[WC] GeSb2Se2Te2, nanosheet (remark: doubtful: the k-points may have missed a band edge, or a crossing of bands): electron affinity = 5.2 eV
[DFT (PBE)] Zn3InAlO6 in R3m: calculated smallest direct gap = 1.416 eV
[PBE+U] RbKCrF6 in P6_3mc: largest spin moment on one atom = 2.000 μB
[DFT (r2SCAN)] AuCuSn8 in C222: density of states within about 0.2 eV of the Fermi level = 0.404 states/eV per atom
[DFT (PBE)] Sn4S7Se in R3m: volume = 25 Å³ per atom
[rSCAN] Ba2ZrSnO6 in P4/mmm, +1% uniaxial strain parallel to [100]: mean electron effective mass = 0.33 electron masses
[DFT (PBEsol)] rock-salt InAs in Fm-3m, biaxial ε_∥ = +0.8%, (111) plane: volume = 23 Å³ per atom [observed: unstrained InAs (F-43m): volume = 27.79 Å³/atom (diffraction)]
[DFT (PBEsol)] MnFePd3Pt3 in P2/m, same cell size and shape as MnFePd3Ni3: net magnetic moment = 1.0 μB per atom
[PET-MAD-S 1.6 (machine-learned potential)] PbCd2F6 in I4/mmm, ε_biax = +3% in the (001) plane, all other strains zero: energy relative to the unstrained cell = 16.07 meV/atom, mean in-plane stress, positive in tension = 5.591 GPa
[DFT (PBEsol)] Ge3N4 in I-43d: density = 5.766 g/cm³, mean distance to the nearest neighbour = 1.848 Å, lattice constant a = 6.808 Å, mean distance from the Ge site to its 8 nearest neighbours = 2.516 Å [observed: Ge3N4 (phase not stated): density = 5.25 g/cm³ (300 K)]
[PBE0@PBE] Si3GeO8 in P1: calculated band gap = 7.7 eV
[MACE-MPA-0 (machine-learned potential)] YBa2Cu3O7 in Pmmm, +3% uniaxial strain parallel to [100]: energy relative to the unstrained cell = 5.498 meV/atom, uniaxial stress, positive in tension = 4.237 GPa
[DFT (PBEsol)] MoAl2 in Cmmm: density of states within about 0.2 eV of the Fermi level = 0.718 states/eV per atom
[optB88-vdW] Li2TaNbO6 in R3, -2% uniaxial strain parallel to [0001]: volume = 11 Å³ per atom
[MS2] SnSiGe2 in R3m: formation energy = 0.1 eV per atom
[MACE-MPA-0+D3(BJ) (machine-learned potential)] beta-GaAlO3 in C2/m: lowest optical phonon at the zone centre (negative if imaginary) = 123.0 cm⁻¹
[PBE+D3(BJ)] VS2 in P-3m1: density of states within about 0.2 eV of the Fermi level = 0.701 states/eV per atom, mean Fermi velocity = 3.335 10⁵ m/s
[DFT (PBEsol)] NbSSe, nanosheet: density of states within about 0.2 eV of the Fermi level = 0.889 states/eV per atom
[DFT (PBE)] rock-salt TaC in Fm-3m, -0.75% uniaxial strain along [111]: volume = 11 Å³ per atom [observed: unstrained TaC (Fm-3m): volume = 11.04 Å³/atom (diffraction)]
[DFT (PBEsol)] NaCuHfSe3 in Pnma, +2.4% uniaxial strain parallel to [001]: lattice constant a = 13.34 Å, lattice constant b = 3.780 Å, lattice constant c = 10.40 Å, density = 6.362 g/cm³, mean distance to the nearest neighbour = 2.595 Å, shortest distance from Se to its first shell of neighbours = 2.425 Å [observed: NaCuHfSe3 (Pnma): a = 13.46, b = 3.828, c = 10.247 Å (diffraction, on the paper's own axes)]
[DFT (PBE)] EuCo2Al9 in P6/mmm, +3% uniaxial strain parallel to [1-100]: volume = 18 Å³ per atom [observed: unstrained EuCo2Al9 (P6/mmm): volume = 17.40 Å³/atom (293 K, diffraction)]
[rev-vdW-DF2] MoRu in P-6m2, pressure: 5 GPa: density of states within about 0.2 eV of the Fermi level = 0.909 states/eV per atom, mean Fermi velocity = 5.133 10⁵ m/s
[DFT (PBEsol)] Sn2SiGeS8 in Pmmm: density of states within about 0.4 eV of the Fermi level = 0.192 states/eV per atom
[DFT (r2SCAN)] rock-salt CsBr in Fm-3m: transverse speed of sound in a polycrystal = 1.217 km/s, elastic Debye temperature = 110.7 K [observed: CsBr (CsCl structure, Pm-3m): transverse speed of sound = 1.393 km/s (polycrystal, derived from elastic constants and density, VRH average); CsBr (Pm-3m): Debye temperature = 145 K (single crystal)]